* MgZnSe2 in R3m, (11-20) surface, 10.2 Å film: PBEsol E_vac − E_VBM 5.89 eV
* ZnMgO2 in R-3m, (10-10) surface plane, 3.5 Å slab: LDA E_vac − E_VBM 5.48 eV
* wurtzite CdTe in P63mc, (10-10) surface, 8.1 Å film: PBE E_vac − E_VBM 5.33 eV; vs measured: CdTe (phase not stated): ionisation energy = 5.78 eV (photothreshold)
* Hg2MgSTe2 in P3m1, (11-20) surface plane, 8.9 Å slab: PBEsol E_vac − E_VBM 5.41 eV
* LiC in Immm, (100) surface plane, 5.4 Å slab: optB88-vdW E_vac − E_VBM 6.04 eV
* MgCdZn2S4 in P3m1, (11-20) surface, 5.9 Å film: PBE+D3(BJ) E_vac − E_VBM 6.13 eV
* α-SnSe, freestanding sheet, 3-layer stack: PBE E_vac − E_VBM 4.36 eV; vs measured: SnSe (orthorhombic (GeS-type, Pnma)): ionisation energy = 4.92 eV ((100) face, XPS secondary cut-off)
* tetragonal ZrOS in P4/nmm, (100) surface, 5.4 Å film: LDA E_vac − E_VBM 5.98 eV